First-principles data

MnRuO3 in R3c, rhombohedral, (0001) plane strained biaxially by -1% by CHGNet 0.3.0 (machine-learned potential) => volume 11 Å³ per atom
VNbTa2Si2 in Amm2, orthorhombic, 6 GPa by DFT (PBE) => volume 15 Å³ per atom
NaCoIrO4 in P4122, tetragonal by PBE+U => lattice constant a 6.208 Å, lattice constant c 8.599 Å
Pb5C2Ge3 in I-4m2, tetragonal by PET-OMAD-S (machine-learned potential) => volume 26 Å³ per atom
Cr3CoS4Br4, two-dimensional structure, uniaxial Δa/a_0 = -1.2%, with a the shortest lattice vector by DFT (PBE) => magnetic moment 0.8 μB per atom
V6AlP in Pm-3, cubic by DFT-LDA => density of states within about 0.2 eV of the Fermi level 1.378 states/eV per atom
In3P2As in P3m1 by PBE0 => calculated band gap 1.9 eV
WMoO6 in Imma, +1.2% uniaxial strain along [001] by PET-OMAD-S (machine-learned potential) => volume 14 Å³ per atom
WMoS2Se2 in Pm by HSE06@PBE => calculated smallest direct gap 1.913 eV; vs experiment: WMoS2Se2 (alloy, P63/mmc): optical gap 1.74 eV (nanostructure, UV-Vis absorbance)
defect chalcopyrite ZnGa2S4, (001) plane strained biaxially by -2% by SCAN => hole mass (harmonic mean over directions) 0.465 m_e
InGaAlSb3 in P3m1, trigonal by RPBE => volume 33 Å³ per atom
scheelite-type HfSiO4 in I41/a, tetragonal by DFT (PBE) (remark: doubtful) => calculated smallest direct gap 4.989 eV
In2Al2N3P in Pmm2, +1.5% uniaxial strain along [100] by PET-OMAD-S (machine-learned potential) => energy relative to the unstrained cell 1.552 meV/atom, uniaxial stress, positive in tension 2.247 GPa
Zn6SeS2Te3 in P31m, trigonal by DFT (PBEsol) => hole mass (harmonic mean over directions) 0.220 m_e, shear modulus (Hill average) 26.40 GPa, Young's modulus (Hill average) 68.86 GPa, elastic constant C11 95.12 GPa, elastic constant C12 42.41 GPa
CoNiO2 in P2/m, monoclinic, (001) plane strained biaxially by +1.2% by DFT-LDA => volume 9 Å³ per atom
ilmenite LiNbO3, (0001) plane strained biaxially by +2.4% by HSE06@PBE => calculated smallest direct gap 5.846 eV; vs experiment: unstrained LiNbO3 (R3c): smallest direct gap 3.8 eV (single crystal, optical absorption)